First-principles data

antifluorite K2O in Fm-3m by HSEsol -> volume per atom 20.8 A^3/atom; vs expt.: volume = 22.22 Å³/atom (diffraction)
NdB4 in P4/mbm by r2SCAN meta-GGA -> lattice constant c 4.118 Å; vs expt.: a = 7.217, c = 4.102 Å (tetragonal)
rocksalt SrSe in Fm-3m by HSEsol (remark: without LO-TO splitting) -> ω_max(Γ) 140 1/cm; vs expt.: zone-centre TO phonon = 141 cm⁻¹
Sn3NaK3Se8 in P4/nbm by vdW-DF3-opt2 -> volume per atom 29.9 A^3/atom
FeSi-type MnSi by r2SCAN+D4 -> volume per atom 11.7 A^3/atom; vs expt.: volume = 11.82 Å³/atom (diffraction)
Tl6SeI4 in P4/mnc by PBE+D3 -> length of lattice vector a 9.164 Å, lattice constant c 9.712 Å; vs expt.: a = 9.178, c = 9.675 Å (diffraction)
δ′-LiAl3 in Pm-3m by revPBE -> volume per atom 16.6 A^3/atom
ReO3-type ScF3 by vdW-DF3-opt2 -> volume per atom 16.4 A^3/atom; vs expt.: volume = 16.15 Å³/atom (300 K, diffraction)
chalcopyrite CuGaSe2 in I-42d by r2SCAN+D4 -> isotropic shear modulus 32.4 GPa, orientation-averaged Young's modulus 84.6 GPa, ν_iso 0.306, C11 99.3 GPa, C12 58.7 GPa, C13 59.5 GPa
FeSb2O4 in P42/mbc by r2SCAN+D3 (remark: D3 may have made this false) -> length of lattice vector a 8.594 Å, lattice constant c 5.854 Å; vs expt.: a = 8.59, c = 5.913 Å (schafarzikite, natural mineral)
TiCl4 in P21/c by PET-MAD (a learned potential that was trained on r2SCAN), at its own relaxed structure and not DFT's -> ΔEf -1.84 eV atom⁻¹
In3Tm in Pm-3m, structure relaxed at the r²SCAN level by RPA (remark: from fcc In) -> ΔEf -0.42 eV atom⁻¹
tetragonal Heusler SnFeRh2 by rev-vdW-DF2 -> local spin moment on Rh 0.38 Bohr magnetons, local spin moment on Fe 3.10 Bohr magnetons
1:2 ordered perovskite Ta2MgBa3O9 by r2SCAN meta-GGA -> length of lattice vector a 5.779 Å; vs expt.: a = 5.782, c = 7.067 Å (trigonal)
hydroxyl topaz (Al2SiO6H2) in Pnma by rev-vdW-DF2 -> volume per atom 8.2 A^3/atom
orpiment (As2S3) by r2SCAN+D3 -> ΔEf -0.17 eV atom⁻¹; vs expt.: formation enthalpy = -91.61 kJ/mol (298 K, fluorine bomb calorimetry)
KI in Fm-3m by r2SCANh -> C33 30.2 GPa, C44 4.0 GPa, C66 4.0 GPa; vs expt.: C44 = 3.64 GPa (cubic, single crystal, 300 K)
K2Mn(SO4)2·2H2O in P-1 by GGA-PBE -> local spin moment on Mn 4.21 Bohr magnetons
Heusler AlZrPd2 by optB88-vdW -> ΔEf -0.82 eV atom⁻¹
W2Na2O7 in Cmce by RPBE -> ΔEf -2.10 eV atom⁻¹; vs expt.: formation enthalpy = -574.8 kcal/mol (298 K)
PbB4O7 in Pmn21 by HSE06+D3 -> calculated band-gap energy 5.65 eV
Ca4LaO10B3 in Cm by r2SCANh -> length of lattice vector a 8.138 Å, cell length b 16.023 Å, lattice constant c 3.624 Å, β 101.41 °; vs expt.: a = 8.168, b = 16.081, c = 3.63 Å (X-ray diffraction, on the paper's own axes)
FeBr2 in P-3m1 by OFR2 (remark: in its own antiferromagnetic order) -> magnetic moment 0.00 μB per atom; vs expt.: saturation moment per atom = 1.416 μB (in a saturating field, 4.2 K, magnetization above the metamagnetic transition at 3.15 T)
L10 IrNb by revPBE+D3 -> C33 487 GPa, C44 162 GPa, C66 57.3 GPa
ZnBr2 in I41/acd by RPBE (remark: it relaxed far from the starting structure) -> ΔEf -0.95 eV atom⁻¹; vs expt.: formation enthalpy = -78.6 kcal/mol (298 K)
Cr3B4 in Immm by optB88-vdW -> volume per atom 8.0 A^3/atom; vs expt.: volume = 8.20 Å³/atom (diffraction)
hcp Zr by r2SCAN meta-GGA -> incompressibility 95 GPa; vs expt.: bulk modulus = 95.3 GPa (hcp, 298 K, self-consistent average of single-crystal elastic constants)
ordered Ba0.5Sr0.5TiO3 in Fm-3m by HSE06 hybrid DFT -> calculated direct gap Eg^dir 3.30 eV; vs expt.: Ba0.5Sr0.5TiO3 (alloy, Pm-3m): smallest direct gap = 3.96 eV (film, optical transmittance)
AgIO3 in Pca21 by r2SCANh -> calculated band-gap energy 3.67 eV; vs expt.: band gap = 3.4 eV (approximate value)
wurtzite CdS by r2SCAN meta-GGA -> length of lattice vector a 4.162 Å, lattice constant c 6.760 Å; vs expt.: a = 4.135, c = 6.712 Å (wurtzite, 298 K, X-ray diffraction)
Mg2Si in Fm-3m by DFT-LDA -> static k value 22.8; vs expt.: static permittivity = 20
C14 Al2Zr by PBE+D3 -> ΔEf -0.56 eV atom⁻¹; vs expt.: formation enthalpy = -147 kJ/mol (give or take 0.024, at 298 K, from a review of thermodynamic studies)